First-principles data

Calculations on La3CuSiSe7 (P63) with GGA-PBEsol yield a formation energy of -1.5 eV per atom. Calculations on Cd2Hg2SeS2Te (Pm) with optB88-vdW yield a volume of 30 Å³ per atom. Calculations on Mo2RhPt (Pmmm) with vdW-DF-C09 yield a theoretical band gap of 0.0 eV. Calculations on AlInSbBi (Pmm2) ((010) biaxial strain, ε = -2.4%) with LDA yield a lowest optical phonon at the zone centre (negative if imaginary) of 25.66 cm⁻¹. With r²SCAN, we obtain for Ba2GeSiN4 (I-4) an electron effective mass of 1.65 electron masses. Calculations on beryllium telluride (P42/mnm) ([110] axis strained uniaxially by -1%) with HISS+SOC yield a theoretical smallest direct gap of 2.789 eV. In experiments on unstrained BeTe (F-43m), the smallest direct gap is 4.2 eV. With r²SCAN, we obtain for titania-B a lattice constant a of 12.21 Å, a lattice constant b of 3.744 Å, a lattice constant c of 6.560 Å, a density of 3.699 g/cm³, a mean distance to the nearest neighbour of 1.856 Å and a β of the conventional cell of 107.0 °. In the lab, TiO2 (C2/m) shows a = 12.179, b = 3.741, c = 6.525 Å (powder, diffraction, on the paper's own axes) and a density of 3.73 g/cm³ (TiO2(B), monoclinic). Calculations on Ca2LaSe3 (Immm) with MS-PBEl yield a density of states within about 0.2 eV of the Fermi level of 0.360 states/eV per atom. With HSEsol, we obtain for SrCuPb (I41md) a density of states within about 0.2 eV of the Fermi level of 0.423 states/eV per atom. With r2SCAN+D3(BJ)-ATM, we obtain for Na2PdPtP2S8 (Fmmm) an electron effective mass of 0.49 electron masses. With optPBE-vdW, we obtain for ferroelectric LiNbO3 (R3c) (+1.2% uniaxial strain along [0001]) a volume of 11 Å³ per atom. In experiments on unstrained LiNbO3 (R3c), the volume is 10.55 Å³/atom (diffraction). With PBEsol+DMFT, we obtain for Ta2V2CN (Pm) a largest lasting moment of a d shell in the paramagnet of 0.188 μB, a largest instantaneous moment of a d shell of 1.813 μB and a mass enhancement of the quasiparticles of 1.218. Calculations on CaIn2SnO6 (R3) ((10-10) biaxial strain, ε = +0.75%) with r²SCAN (remark: without LO-TO splitting) yield a highest zone-center phonon of 611 cm⁻¹. Calculations on CsRb2KH4 (Cmmm) with HSE yield a formation energy of -0.2 eV per atom. With r2SCAN+D3(BJ)-ATM, we obtain for Cs2RbTlCl4 (I4/mmm) a volume of 38 Å³ per atom. Calculations on YSc4AlN6 (Pmmm) with HSE yield a volume of 11 Å³ per atom. Calculations on CdZn5SSe5 (Cm) with Stillinger-Weber (force field) (remark: without LO-TO splitting) yield a highest zone-center phonon of 428 cm⁻¹. With LDA, we obtain for AlB2N3 (Cm) ((001) biaxial strain, ε = -1%) a volume of 8 Å³ per atom. Calculations on SrCaPt3Zn (R3m) (+1.5% axial strain along [1-100] at fixed cross-section) with GGA-PBEsol yield a density of states within about 0.2 eV of the Fermi level of 0.291 states/eV per atom, an energy relative to the unstrained cell of 2.720 meV/atom and a uniaxial stress, positive in tension of 3.004 GPa. Calculations on MoIr2Ga (P4/mmm) with GGA-PBEsol yield a phonon-limited resistivity at 300 K of 11 μΩ cm. Calculations on Ca2InGaN2 (P4mm) (pressurized to 9 GPa) with HSE yield a volume of 16 Å³ per atom. With r²SCAN, we obtain for CdHgC4N4SeS3 (P1) a formation energy of 0.1 eV per atom. With HSE, we obtain for Si2C3 (C2/m) a lattice constant a of 15.57 Å, a lattice constant b of 2.996 Å, a lattice constant c of 4.373 Å, a density of 3.126 g/cm³, a mean distance to the nearest neighbour of 1.722 Å and a β of the conventional cell of 106.2 °. With r²SCAN, we obtain for Mn2CoAl (F-43m) a lattice constant a of 5.906 Å, a density of 6.311 g/cm³, a mean distance to the nearest neighbour of 2.558 Å, a shortest distance from Al to its first shell of neighbours of 2.558 Å and a longest distance from Al to its first shell of neighbours of 2.558 Å. When it is measured, a = 5.839 Å (polycrystal, powder XRD). Calculations on TaInS2 (P-6m2) ([0001] axis strained uniaxially by +2.4%) with TM yield a volume of 21 Å³ per atom. Calculations on Ag2HgPbSe2Te2 (Fmm2) with LDA yield a formation energy of -0.1 eV per atom. Calculations on Cs2PbF2Cl2 (I4/mmm) with GGA-PBEsol yield a lowest optical phonon at the zone centre (negative if imaginary) of 36.32 cm⁻¹, a mean electronic relative permittivity of 3.030, a long-wavelength refractive index (mean over directions) of 1.741 and a birefringence (extraordinary less ordinary index) of 0.072. Calculations on Al2S2Se (Immm) with GGA-PBEsol yield an electron effective mass of 0.45 electron masses. With LDA, we obtain for Sr2Fe2OSe2F2 (I4/mmm) a density of states within about 0.2 eV of the Fermi level of 0.462 states/eV per atom, a spin polarisation near the Fermi level of -71.77 % and a largest spin moment on one atom of 3.466 μB. With GGA-PBEsol, we obtain for Li2CdSiSe4 (I-42m) an elastic constant C13 of 28.88 GPa, an elastic constant C33 of 44.23 GPa, an elastic constant C44 of 15.27 GPa, a Poisson's ratio (Hill average) of 0.330, a longitudinal speed of sound in a polycrystal of 3.714 km/s and a transverse speed of sound in a polycrystal of 1.872 km/s. With r2SCAN+rVV10, we obtain for Ti4Mn (I4/m) (in the unit cell of Ti4Mo) a theoretical band gap of 0.0 eV. With r²SCAN, we obtain for 3R-TaSe2 (R3m) a density of states within about 0.2 eV of the Fermi level of 0.764 states/eV per atom and a mean Fermi velocity of 2.741 10⁵ m/s.